Computed values

Crystal	Symmetry	System	Functional	Result	experiment
hexagonal Xe	P6₃/mmc	at 2 GPa	HSE06+D3	lattice constant a 4.107 Å; lattice constant c 6.708 Å; density 4.449 g/cm³; mean distance to the nearest neighbour 4.107 Å; shortest distance from Xe to its first shell of neighbours 4.107 Å; longest distance from Xe to its first shell of neighbours 4.108 Å	Xe (P63/mmc): a = 4.34 Å (film, 26 K); Xe (fcc, Fm-3m) at ambient pressure: density 3.78 g/cm³
trigonal BaSi2	P-3m1	-0.75% biaxial strain in the (11-20) plane	DFT-r2SCAN	lattice constant a 4.035 Å; lattice constant c 5.335 Å; density 4.248 g/cm³; mean distance to the nearest neighbour 2.711 Å; shortest distance from Ba to its first shell of neighbours 3.291 Å; longest distance from Ba to its first shell of neighbours 3.308 Å	BaSi2 (high-pressure form, EuGe2 type, P-3m1): density 4.26 g/cm³; unstrained BaSi2 (P-3m1): a = 4.061, c = 5.293 Å (polycrystal, powder XRD)
tetragonal GeInTe₂	P4/mmm	-	DFT-r2SCAN	lattice constant a 4.317 Å; lattice constant c 6.105 Å; density 6.461 g/cm³; mean distance to the nearest neighbour 3.052 Å	-
trigonal Pt₇Rh₂	P3̄1m	-	DFT-PBEsol	lattice constant a 4.766 Å; lattice constant c 6.724 Å; density 19.72 g/cm³; mean distance to the nearest neighbour 2.728 Å	-